Computed values

| Crystal | Space group | Case | Theory | Calculated energy gap [eV] | experiment |
|---|---|---|---|---|---|
| Si2CGe | P3m1 | +1.6% biaxial strain in the (0001) plane | DFT-LDA | 0.00 | - |
| HfRuTiSi₂ | I4̄m2 | - | HISS | 0.00 | - |
| Sc₂InAlN₄ | Pm | - | mTASK | 2.97 | - |
| chalcopyrite AGS | - | +1.5% [001] uniaxial strain, lateral dimensions fixed | r2SCAN meta-GGA | 1.51 | unstrained AgGaS2 (I-42d): band gap 2.7 eV (77 K, photoluminescence excitation) |
| Na3SbS4 | I-43m | - | HSE06 hybrid DFT | 3.21 | - |
| Zr₃SiO₈ | I4̄2m | keeping the Zr₃GeO₈ lattice | mTASK | 5.43 | - |
| lanthanum yttriate (LaYO₃) | C2/m | - | DD-RSH-CAM+SOC | 6.71 | - |
| NaAlP₂SeS₅ | P1 | - | HSE06+D3 | 3.53 | - |